| formula | symmetry | system | functional | remark | result | observed |
|---|---|---|---|---|---|---|
| orthorhombic ZnCdSeTe | Pmm2, no. 25 | -1% uniaxial strain along [010] | HSEsol | - | calculated minimum direct band gap 1.478 eV | - |
| face-centered tetragonal In | - | - | DFT-r2SCAN | - | average volume per atom 26 Å³/atom | volume 26.14 Å³/atom (diffraction) |
| tetragonal Ca$_2$AlTaO$_6$ | P4/mmm, no. 123 | - | DFT-PBE | - | second-order elastic constant C$_{13}$ 93.59 GPa; second-order elastic constant C$_{33}$ 292.1 GPa; second-order elastic constant C$_{44}$ 82.06 GPa | - |
| tetragonal Ni$_5$Hg$_4$Ga | P4/m, no. 83 | - | PET-OMat-S (machine-learned potential) | - | G$_{VRH}$ 26.16 GPa; E$_{Hill}$ 73.07 GPa; second-order elastic constant C$_{11}$ 158.5 GPa; second-order elastic constant C$_{12}$ 84.00 GPa; second-order elastic constant C$_{13}$ 106.8 GPa; second-order elastic constant C$_{33}$ 147.6 GPa | - |
| CaMn2Al2O7 | C2/c | - | DFT-r2SCAN | - | max. atomic spin moment m$_s$ 3.710 μ_B | - |
| elpasolite Cs$_2$LiLaCl$_6$ | Fm$\bar{3}$m, no. 225 | - | DFT-r2SCAN | - | calculated minimum direct band gap 5.230 eV | - |
| monoclinic Li$_4$Sb$_3$Br$_3$ | Cm, no. 8 | - | DFT-PBE | - | average volume per atom 31 Å³/atom | - |
| tetragonal BaPbTiO$_4$ | I4mm, no. 107 | - | revPBE | doubtful | conduction-band effective mass 0.70 mₑ | - |
| cubic SiGa | Fm$\bar{3}$m, no. 225 | - | SevenNet-0 (machine-learned potential) | - | E$_{form}$ 0.1 eV atom⁻¹ | - |
| B1 BaS | - | - | DFT-HSE06 | - | calculated energy gap 3.2 eV | band gap 3.78 eV |
| cubic InTe | Fm$\bar{3}$m, no. 225 | - | r²SCAN+D3(BJ)-ATM+SOC | - | average volume per atom 30 Å³/atom | volume 29.22 Å³/atom (diffraction) |
| tetragonal Cs$_2$HgBiCl$_6$ | P4/mmm, no. 123 | - | DFT-PBEsol | - | average volume per atom 33 Å³/atom | - |